1. (100) TiO2-B surface, 11.8 Å film: PBE computed energy band gap 2.81 eV [experiment: TiO2 (TiO2 (B), C2/m): band gap 3.0 eV (n-type)]
2. orthorhombic Sc2Ta2GaAs (F222): r2SCAN heat of formation -0.60 eV/atom
3. orthorhombic TaNbN2 (Cmc21), titanium incorporated on the tantalum sublattice (Ti_{Ta}), 1 in 8: r2SCAN computed ε(lowest unoccupied) − ε(highest occupied) 0.000 eV
4. monoclinic GeO2 (C2), antimony incorporated on the germanium sublattice (Sb_{Ge}) (site 2 of 3), 1 in 8: PBE computed largest spacing between adjacent energy levels near the Fermi level 1.377 eV, computed ε(lowest unoccupied) − ε(highest occupied) 0.421 eV [experiment: undoped GeO2 (rutile, P42/mnm): band gap 4.68 eV (10 K, optical absorption)]
5. Mo3SeS2Te3, sheet: PBE computed energy band gap 1.38 eV
6. LiPt, (11-20)-cut slab, about 8 Å thick, with Au for the outermost Li: PBE average nearest-neighbor distance 2.572 Å, thickness t measured between outermost atomic centres 7.386 Å, separation between a replacement atom and the closest atom in the rest of the thin film 2.640 Å
7. tetragonal Nb3MoCo8 (P-4m2): r2SCAN computed energy band gap 0.00 eV
8. hexagonal EuAg5 (P6/mmm): PBEsol cell volume per atom 20.3 Å³ per atom [experiment: volume 21.17 Å³/atom (diffraction)]